First-principles data

At the HSE06 level, Cs<sub>2</sub>Au<sub>2</sub>Sb (cesium gold antimonide) (space group No. 164) shows a calculated band-gap energy of 1.93 eV.
Experiment gives CsICl2 (R-3m) a formation enthalpy of -511 kJ/mol (powder, reaction calorimetry with aqueous silver nitrate). According to r2SCAN, caesium dichloroiodide (space group No. 166) has a ΔH<sub>f</sub> of -1.32 eV atom⁻¹.
At the r2SCAN level, N1 Sc3 Si1 (space group No. 221) shows a shear modulus μ of 92 GPa and an E-modulus of 221 GPa.
According to PBE, Ti<sub>3</sub>NiB<sub>2</sub> (titanium nickel boride) (space group No. 38) has a cell volume per atom of 11.7 A^3/atom.
According to r2SCAN, LuMgRh4Bi2 (space group R-3m) has a largest atomic magnetic moment of 0.48 μ_B, a saturation magnetization of 0.15 T, an abs((N_↑ − N_↓)/(N_↑ + N_↓)) at E<sub>F</sub> of 38 % and a ferromagnetic stabilization energy relative to the lowest competing magnetic order of 5 meV per magnetic atom.
According to HSEsol, RbLiAl<sub>2</sub>Se<sub>4</sub> (rubidium lithium aluminum selenide) (space group No. 9) has a net spin moment of 0.00 μ_B/atom.
At the PBE level, BaCaSnS<sub>4</sub> (barium calcium tin sulfide) (space group No. 82) shows a cell volume per atom of 29.9 A^3/atom.
At the r2SCAN level, Br2 Cu3 O4 Ra2 (space group No. 139) shows a ΔH<sub>f</sub> of -1.61 eV atom⁻¹.
According to r2SCAN+rVV10, Ca<sub>2</sub>CrOsO<sub>6</sub> (calcium chromium osmium oxide) (space group No. 148) has a calculated band-gap energy of 0.92 eV.
At the r2SCAN+U+rVV10 level, SrMn<sub>2</sub>O<sub>4</sub> (strontium manganese oxide) (space group No. 11) shows a density of 5.40 g/cc and an energy relative to competing phases of 51 meV/atom.
At the PBE level, tetragonal PdO (space group P42/mmc) shows a net spin moment of 0.00 μ_B/atom.
At the HSE06 level, tetralithium orthosilicate (space group No. 114) shows a calculated band-gap energy of 7.15 eV.
According to r2SCAN+U+rVV10, KNiCrF<sub>6</sub> (potassium nickel chromium fluoride) (space group No. 163) has a ΔH<sub>f</sub> of -2.82 eV atom⁻¹.
At the r2SCAN+rVV10 level, KZnP (potassium zinc phosphide) (space group No. 166) shows a net spin moment of 0.00 μ_B/atom.
According to r2SCAN, C1 Co1 Mn1 Si1 Sm1 (space group No. 38) (remark: 4f moments left out) has a largest atomic magnetic moment of 2.10 μ_B, a saturation magnetization of 0.00 T, an abs((N_↑ − N_↓)/(N_↑ + N_↓)) at E<sub>F</sub> of 0.0 % and a ferromagnetic stabilization energy relative to the lowest competing magnetic order of -9 meV per magnetic atom.
At the r2SCAN level, Li<sub>2</sub>Ti<sub>6</sub>H<sub>7</sub> (lithium titanium hydride) (space group No. 225) shows a cell volume per atom of 9.2 A^3/atom.
As measured, HoZn2 (Imma) has a volume of 19.98 Å³/atom (diffraction). At the PBE level, HoZn2 (space group Imma) shows a cell volume per atom of 19.8 A^3/atom.
As measured, BaFe2O4 (hexagonal, P63/mmc) has a density of 4.78 g/cm³ (298 K, X-ray). At the r2SCAN+rVV10 level, barium monoferrite (space group No. 182) shows a density of 4.70 g/cc and an energy of cohesion of 5.53 eV atom⁻¹.
According to r2SCAN+U, Cl4 F2 Nb1 V1 (space group No. 12) has a net spin moment of 0.00 μ_B/atom.
According to r2SCAN+U+rVV10, SrMnI4 (space group I41/a) has a net spin moment of 0.00 μ_B/atom.
According to r2SCAN+rVV10, KCoO<sub>2</sub> (potassium cobalt oxide) (space group No. 63) has a ΔH<sub>f</sub> of -1.47 eV atom⁻¹.
According to r2SCAN, intermetallic CaCuGa (space group No. 62) has a cell volume per atom of 19.3 A^3/atom.
According to r2SCAN+U, TlCrF<sub>3</sub> (thallium chromium fluoride) (space group No. 14) has a density of 6.32 g/cc and an energy relative to competing phases of 78 meV/atom.
According to GW (G0W0@HSE06), β-strontium imide (start: HSE06) has a calculated band-gap energy of 4.00 eV.